Simulation summary

AlPS₄ [P4̄2c, no. 112], +1.6% isotropic strain within the (001) plane | HSE06 | theoretical minimum direct band gap: 3.909 eV
cubic Si₃N₄, under 1.5 GPa pressure | GFN1-xTB (tight binding) | theoretical minimum direct band gap: 4.574 eV [observed: Si3N4 (cubic spinel, Fd-3m) at ambient pressure: band gap = 4.8 eV (powder, soft X-ray absorption and emission spectroscopy)]
Na₂LiS₃ [Amm2, no. 38], (001)-plane biaxial strain: +2%, cell clamped out of plane | PBEsol | theoretical minimum direct band gap: 1.496 eV
CsAg₃O₂ [P3̄m1, no. 164], +1.6% isotropic strain within the (0001) plane | HSE06@PBE | theoretical minimum direct band gap: 2.663 eV
ordered Hf₀.₂₅Zr₀.₇₅O₂ [P4̄m2, no. 115] | PBEsol | theoretical minimum direct band gap: 4.092 eV
cubic diamond (C), +0.75% isotropic strain within the (111) plane | HSE06 | theoretical minimum direct band gap: 6.841 eV [observed: unstrained C (Fd-3m): smallest direct gap = 7.3 eV (ultraviolet reflectance with Kramers-Kronig analysis)]
FeSbAs [Pmn21], +0.5% biaxial strain in the (001) plane | LAK | theoretical minimum direct band gap: 0.651 eV
NaScZr₂O₆ [I4̄2m, no. 121] | BLYP | theoretical minimum direct band gap: 3.059 eV
Ba2ZrTiO6 [Amm2], +3.38% shear strain between [010] and [100] | LDA | theoretical minimum direct band gap: 2.885 eV
CsCl-type RbI [Pm-3m], on the lattice of KI | GW (G0W0 from PBE) | theoretical minimum direct band gap: 5.732 eV [observed: unstrained RbI (Fm-3m): band gap = 6.2 eV (at an uncertain temperature)]
ordered Sr₀.₅Ca₀.₅TiO₃ [Imm2, no. 44] | PBE | theoretical minimum direct band gap: 2.282 eV
cinnabar HgTe | LDA | theoretical minimum direct band gap: 0.562 eV [observed: HgTe (zincblende, F-43m): band gap = 0.0 eV (298 K, zero-gap, direct)]
ZnSb₂TiS₆ [R3, no. 146] | PBEsol+U | theoretical minimum direct band gap: 0.739 eV
SnPtSe₄, 2D slab, strained +2% along both in-plane axes | HSE06@PBE | theoretical minimum direct band gap: 1.889 eV
paraelectric LiNbO3 [R-3c], +1% uniaxial strain along [1-100] | HSE06@PBE | theoretical minimum direct band gap: 4.582 eV [observed: unstrained LiNbO3 (R3c): smallest direct gap = 3.8 eV (single crystal, optical absorption)]
Ta₂O₅ [Pbam, no. 55], +2.4% isotropic strain within the (010) plane | PBEsol | theoretical minimum direct band gap: 2.936 eV [observed: unstrained Ta2O5 (Amm2): band gap = 4.0 eV (powder, diffuse reflectance)]